Simulation summary

Compound & Space group & System & Method & Remark & Result & experiment \\
\hline
FeCo4 & R-3m & - & r²SCAN & doubtful: it includes the strain energy of another functional's geometry & enthalpy of formation -0.1 eV atom⁻¹ & - \\
WIr & - & slab cut parallel to the (110) plane, about 8 Å thick ({100} on the underlying cubic axes), with Pt for the outermost Ir & HSE & - & workfunction 4.7 eV & - \\
Fe$_4$Rh$_5$Zn(101) surface & No. 123 & 11.6 Å film & GGA-PBEsol & - & net magnetic moment μ 1.7 μ_B/atom & - \\
alpha-uranium(VI) oxide(10$\bar{1}$0) surface & No. 164 & 13.0 Å film & MACE-MPA-0+D3(BJ) (machine-learned potential) & - & E$_{surf}$ 0.7 J m-2 & - \\
W$_3$CoNiAl$_3$ & No. 190 & - & GGA-PBEsol & - & calculated bandgap 0.0 eV & - \\
KZnAs & No. 187 & Si-on-As substitution (Si$_{\mathrm{As}}$), 1 in 12 & HSE & - & calculated largest E$_g$ near the Fermi energy 0.988 eV; calculated energy gap between occupied and unoccupied states 0.000 eV & - \\
MnFePt6Ni & Fmm2 & - & HSE & - & calculated bandgap 0.0 eV & - \\
Sr$_3$Si$_2$As$_4$(001) surface & No. 15 & 9.3 Å film & r²SCAN & - & average distance from each atom to its closest neighbor 2.591 Å; height difference between the highest and lowest nuclei in the film 6.543 Å; shortest nearest-neighbor distance 2.266 Å & - \\
Hf4ZnInC2 & P-6m2 & Ge substituting for In, 1 in 4 & SevenNet-0 (machine-learned potential) & - & ΔE$_{sub}$ -0.1 eV & - \\
BaCu2Al & - & (11-20) film, about 13 Å thick (on the ordered crystal's own axes), with La for the outermost Ba & HSE & - & calculated bandgap 0.0 eV & - \\
La$_2$PtAl$_3$ & No. 166 & neutral vacant Pt site (Va$_{\mathrm{Pt}}$), 24-atom cell, from the pure elements & PET-MAD-S 1.6 (machine-learned potential) & - & defect formation enthalpy ΔH$_f$ 2.9 eV & - \\
Lu$_5$Ir$_2$(001) surface & No. 15 & 7.0 Å film & HSE & doubtful: it includes the strain energy of another functional's geometry & E$_{surf}$ 1.3 J m-2 & - \\
Hg$_2$ZnTe$_3$ & No. 119 & - & Stillinger-Weber (force field) & without LO-TO splitting & highest phonon wavenumber at q = 0 (without LO–TO splitting) 258 cm⁻¹ & - \\
Ca$_4$PBr$_5$ & No. 12 & - & HSE & - & cell volume per atom 31 Å³ per atom & - \\
KO$_2$Cl & No. 63 & - & HSE & - & calculated largest E$_g$ near the Fermi energy 4.159 eV; calculated energy gap between occupied and unoccupied states 4.159 eV & - \\
Sr$_4$PSbICl & No. 10 & - & PET-MAD-S 1.6 (machine-learned potential) & doubtful: the cell and its end members may not have kept one structure & ΔE$_{mix}$ vs. P2/m Sr$_4$PSbI$_2$ and P2/m Sr$_4$PSbCl$_2$ 30.13 meV per atom & - \\
VWAsP & No. 31 & - & HSE & - & calculated bandgap 0.0 eV & - \\
LaAuAs & P63/mmc & (11-20) surface, 8.8 Å film & vdW-DF & - & calculated bandgap 0.0 eV & - \\
Nb$_2$PtSi$_2$ & No. 12 & - & r²SCAN & doubtful: the average over energy may be far from the value at the Fermi level itself, and can even change the other way & electronic DOS in a window of about ±0.4 eV centered on the Fermi energy 0.366 states/eV per atom & - \\
Si$_{11}$C$_3$ & No. 8 & neutral vacant Si site (Va$_{\mathrm{Si}}$) (site 6 of 11), 42-atom cell & GFN1-xTB (tight binding) & doubtful: a label or description may not fit the structure that was computed & electronic DOS in a window of about ±0.4 eV centered on the Fermi energy 0.164 states/eV per atom & - \\
WMoSSe$_3$ & - & neutral vacant Se site (Va$_{\mathrm{Se}}$) (site 2 of 3) in a sheet, 36-atom cell & HSE & - & z$_{max}$ − z$_{min}$ of the atomic positions 3.506 Å; average nearest-neighbor outward relaxation at the defect site -0.045 Å; maximum change in position of a host atom 0.132 Å & - \\
bismuth oxysulfide (Bi$_2$O$_2$S) & No. 58 & (001) face, 7.6 Å film & vdW-DF3-opt1 & doubtful: it includes the strain energy of another functional's geometry & E$_{surf}$ 0.7 J m-2 & - \\
Hf4InAlN2 & Amm2 & - & GGA-PBEsol & - & electronic DOS in a window of about ±0.4 eV centered on the Fermi energy 0.337 states/eV per atom & - \\
InAl$_5$AsSb$_5$ & No. 156 & Ge-on-Al substitution (Ge$_{\mathrm{Al}}$) (site 1 of 5), 1 in 20 & GGA-PBEsol & doubtful: the moment doesn't fit the electron count, so bands are partly filled on this k-mesh & calculated energy gap between occupied and unoccupied states 0.000 eV & - \\
AlIr$_{2}$HfSr & I$\bar{4}$m2, No. 119 & - & r²SCAN & - & cell parameter a 4.269 Å; cell parameter along the c axis 11.39 Å & - \\
Ag$_5$In$_4$ & No. 2 & - & PET-OMAD-S (machine-learned potential) & doubtful & bulk modulus 73 GPa & - \\
KCuHfS$_3$ & No. 63 & Ti-on-Hf substitution (Ti$_{\mathrm{Hf}}$), 1 in 6 & RS-DDH & - & calculated largest E$_g$ near the Fermi energy 1.372 eV; calculated energy gap between occupied and unoccupied states 1.372 eV & undoped KCuHfS3 (Cmcm): band gap 1.7 eV (powder, diffuse reflectance) \\
CuTa2O6 & Immm & Al substituting for Cu (site 2 of 2), 1 in 4 & r²SCAN & - & ΔE$_{sub}$ -4.5 eV & - \\
Y$_{11}$ScPd$_2$Ni$_2$ & No. 1 & middle pair & MACE-MPA-0 (machine-learned potential) & - & defect–defect interaction energy (negative if attractive) -0.146 eV & - \\
defect chalcopyrite mercury thiogallate & - & neutral S self-interstitial (S$_{\mathrm{i}}$), 35-atom cell, from the pure elements & GGA-PBEsol & - & defect formation enthalpy ΔH$_f$ 1.6 eV & - \\
Hf2Zr6CN7 & P-1 & Ti substituting for Zr (site 3 of 3), 1 in 12 & GGA-PBEsol & - & electronic DOS in a window of about ±0.4 eV centered on the Fermi energy 0.318 states/eV per atom & - \\
ZnSe & Pmmn & (100) surface, 4.0 Å film & HSE & - & calculated bandgap 3.5 eV & bulk ZnSe (cubic, F-43m): band gap 2.67 eV (300 K) \\